crystal  space group  case  method  calculated bandgap [eV]  observed
Pd2ZnSi2  C2/m  -  r2SCAN meta-GGA  0.00  -
RbWCl6  R-3m  -  MS-PBEl  0.00  -
HfZr2TiN4  P4mm  (110) surface, 4.5 Å film  r2SCAN meta-GGA  0.00  -
ScAl2GaO6  R3  -  HSE06 hybrid DFT  6.56  -
lanthanum scandium oxide  R3c  -  MN15  7.61  LaScO3 (Pnma): band gap 6.0 eV (onset of optical conductivity)
AgCu7  P4/mmm  (110) surface, 9.2 Å film  HSE06 hybrid DFT  0.00  -
Na5H4F  C2/m  (110) surface plane, 9.5 Å film  MS-B86bl  3.11  -
HBiSe2O6  Cc  two-dimensional structure, 1 layer  HSE06+D3  5.18  -
Si3C  P-6m2  (11-20) surface plane, 6.8 Å film  r2SCAN meta-GGA  0.28  -
calcium nitride bromide  R-3m  (11-20) surface plane, 5.5 Å film  r2SCAN meta-GGA  0.86  -
Ni3Si4  R-3m  (11-20) surface plane, 5.4 Å film  r2SCAN meta-GGA  0.00  -
ZrIrPdAl  F-43m  (110) surface plane, 4.5 Å film  HLE17  0.00  -